Formula  Symmetry  Case  Theory  Remark  Result  experimental value
ordered GaTe0.25Se0.75  P6_3mc  +0.5% [1-100] uniaxial strain  rev-vdW-DF2  -  hole effective mass (harmonic mean over directions) 0.119 mₑ; strain energy E_s 0.108 meV atom⁻¹; uniaxial tensile stress (negative in compression) 0.330 GPa  -
TiNbN2  P4/mmm  ε_biax = +0.8% in the (001) plane  r²SCAN  doubtful  strain energy E_s 2.440 meV atom⁻¹  -
PbZnTe2  R-3m  at p = 1.5 GPa  SCAN  -  mean density of states in a window of roughly ±0.2 eV centred on E_F 0.172 states/eV per atom; average electron speed at the Fermi level 5.957 10⁵ m/s  -
Mn2CoPd9  I4/mmm  I4/mmm atomic arrangement with 67% mixed pairs  SevenNet-0 (machine-learned potential)  -  volume per atom 15 A^3/atom  -
CaMn2As2  P4/nmm  -  r²SCAN  not the ground state; doubtful  589 nm extinction coefficient 1.948  -
CdInBiTe  R3m  -  SevenNet-0+D3(BJ) (machine-learned potential)  -  c44 7.78 GPa; Poisson's ratio ν_H in the Hill approximation 0.400; longitudinal wave velocity of the polycrystalline aggregate 2.805 km s⁻¹; polycrystalline transverse sound velocity 1.147 km s⁻¹; θ_D^el 116.3 K  -
KScC2O6  R-3  -  r²SCAN  -  calculated minimum vertical band gap 4.340 eV  -
Cr2Cu4Al5In3  C2  -  v2-sregTM  -  mean density of states in a window of roughly ±0.4 eV centred on E_F 0.401 states/eV per atom; spin polarisation near the Fermi level -19.87 %; highest spin magnetic moment among all atomic sites 2.912 μ_B  -
NbSn2Se6  C2/m  -  rev-vdW-DF2  -  mean density of states in a window of roughly ±0.2 eV centred on E_F 0.283 states/eV per atom  -
Au2HgSiS2Se2  Fmm2  -  r²SCAN  -  density ρ 7.366 g/cm^3; mean nearest-neighbour distance 2.309 Å; length of lattice vector a 8.025 Å; b 8.417 Å; c lattice constant 11.28 Å; average distance from the Au site to its 4 nearest neighbors 2.571 Å  -
Mg2Cu  P4/mmm  -  r²SCAN  -  formation energy per atom 0.1 eV/atom  Mg2Cu (Fddd): formation enthalpy -26.4 kJ/mol (powder, solution calorimetry in liquid tin)
NiNa2CuO4  P2/m  -  PBEsol  doubtful: two programs disagree under PBEsol  mean density of states in a window of roughly ±0.2 eV centred on E_F 0.508 states/eV per atom; spin polarisation near the Fermi level -1.12 %; highest spin magnetic moment among all atomic sites 0.739 μ_B  -
CaGaAsO  P6_3mc  -  SevenNet-l3i5 (machine-learned potential)  without LO-TO splitting  ω_max(Γ) 500 1/cm  -
Co6GaAl5  Cmmm  ε_biax = +1% in the (001) plane  HSE06  -  mean density of states in a window of roughly ±0.4 eV centred on E_F 0.270 states/eV per atom; strain energy E_s 2.796 meV atom⁻¹; direction-averaged in-plane stress σ_ip (positive for tension) 4.026 GPa  -
U2Ni3Al  P6_3/mmc  uniaxial strain ∥ [11-20]: +2.4%, transverse dimensions constant  SevenNet-0 (machine-learned potential)  -  strain energy E_s -6.396 meV atom⁻¹; uniaxial tensile stress (negative in compression) -0.340 GPa  -
C9H6AuClN3PS3  P-1  -  r2SCAN+D4  doubtful  conduction-band effective mass 5.53 mₑ  -
CO2 (carbon dioxide)  P4_2/mnm  at p = 6 GPa  LC-ωPBE  doubtful: the step to a band edge, which was taken from another method's bands, may not hold here  calculated VBM–CBM gap 14.3 eV  -
L12 Pd3Sn  Pm-3m  +3% biaxial strain in the (111) plane, other dimensions held  r²SCAN  -  mean nearest-neighbour distance 2.862 Å; shortest Sn–neighbor distance in the first coordination shell 2.862 Å; maximum first-shell Sn–neighbour separation r_max 2.919 Å  -
La4Pb3  R-3  -  HISS  doubtful  calculated VBM–CBM gap 0.0 eV  -
Ca2Al2Se5  P-3m1  -  PBEsol+D3(BJ)  -  conduction-band effective mass 0.19 mₑ  -
ordered Ti3Mo0.5W0.5Fe2  I4/mmm  -  r²SCAN  -  mean density of states in a window of roughly ±0.4 eV centred on E_F 0.612 states/eV per atom  -
CsBiCl6  R-3m  -  PBEsol  -  min. optical phonon freq. at Γ (imag. as negative) -33.74 1/cm  -
MgCdSe2  R3m  -  PET-OMat-S+D3(BJ) (machine-learned potential)  -  K_0 50 GPa  -
Mg6OsS6O2  I4/mmm  -  r²SCAN  -  volume per atom 17 A^3/atom  -